Lattice constant a, by material and method

rhombohedral CrBr3. Calculations give 6.441 Å with PBE, 6.34 Å with r2SCAN+U+rVV10, 6.381 Å with r2SCANh, 6.289 Å with PBEsol, 6.387 Å with r2SCAN, 6.404 Å with HSE06, 6.308 Å with vdW-DF3-opt2 and 6.401 Å with PBE0. In the lab it is 6.26 Å (hexagonal cell).

HCdOCl (P63mc). Calculations give 3.73 Å with PBE, 3.659 Å with PBEsol and 3.687 Å with r2SCAN. In the lab it is 3.66 Å (CdI2 type).

LuTlS2 (R-3m). Calculations give 3.955 Å with HSE06, 3.929 Å with r2SCAN and 3.871 Å with PBEsol. Measurements give 3.98 Å (alpha-NaFeO2 type).

6H-SiC (P63mc). Calculations give 3.072 Å with HSE06, 3.105 Å with rVV10, 3.073 Å with PBE+D3(BJ), 3.09 Å with rev-vdW-DF2, 3.078 Å with r2SCAN, 3.095 Å with PBE and 3.08 Å with PBEsol. Experiment gives 3.073 Å (hexagonal), 3.07 Å (6H, 300 K), 3.086 Å (6H, 298 K) and 3.08 Å (wurtzite, 6-layer polytype, listed c/a implies six-layer (6H) cell).

Pb2CO3Br2 (P4/mbm). Calculations give 8.277 Å with PBEsol and 8.367 Å with r2SCAN. In the lab it is 8.36 Å (phosgenite type) and 8.354 Å (phosgenite type).

TiFeCoAl (F-43m). Calculations give 5.736 Å with PBEsol and 5.761 Å with r2SCAN. Experiment gives 5.851 Å (powder, room-temperature XRD refinement) and 5.851 Å (Y structure, powder, 300 K, XRD Rietveld refinement).

LiSbS2 (R-3). Calculations give 14.02 Å with r2SCAN. In the lab it is 13.902 Å (experimental cell quoted from the ICSD).

D019 La3Al. Calculations give 7.228 Å with PBE and 7.251 Å with r2SCAN. Experiment gives 7.195 Å (hexagonal, CdMg3 type) and 7.25 Å (polycrystal, X-ray diffraction).

DyFe4Ge2 (P42/mnm). Calculations give 7.223 Å with PBE. Measurements give 7.303 Å (polycrystal, 295 K, powder X-ray diffraction) and 7.303 Å (ZrFe4Si2 type).

UB12 (Fm-3m). Calculations give 7.44 Å with r2SCAN. In the lab it is 7.473 Å and 7.47 Å (D2f).

antifluorite Na2O. Calculations give 5.505 Å with PBE0, 5.376 Å with HSE06+D3, 5.62 Å with BEEF-vdW, 5.508 Å with HSE06, 5.529 Å with PBEsol, 5.405 Å with LDA, 5.594 Å with PBE and 5.48 Å with SCAN. Experiment gives 5.55 Å (295 K), 5.555 Å (antifluorite), 5.56 Å (fcc, 298 K) and 5.561 Å (antifluorite).

TlCoCl3 (P63/mmc). Calculations give 6.775 Å with PBEsol and 6.918 Å with r2SCAN. In the lab it is 6.907 Å (X-ray powder photographs).

V3Pt (Pm-3n). Calculations give 4.717 Å with LDA. In the lab it is 4.808 Å (cubic), 4.817 Å (X-ray powder diffraction) and 4.814 Å (A15).

ThCr2Si2-type SrCo2P2 (I4/mmm). Calculations give 3.735 Å with PBEsol and 3.789 Å with PBE. Measurements give 3.794 Å (uncollapsed tetragonal ThCr2Si2-type, 300 K, single crystal XRD) and 3.794 Å (ThCr2Si2 type).

antarcticite (CaH12O6Cl2). Calculations give 7.751 Å with PBEsol, 7.842 Å with r2SCAN and 7.881 Å with HSE06. Experiment gives 7.86 Å and 7.876 Å (antarcticite).

Cs3ScCl6 (Fm-3m). Calculations give 11.43 Å with r2SCAN. Experiment gives 11.127 Å (293 K, diffraction).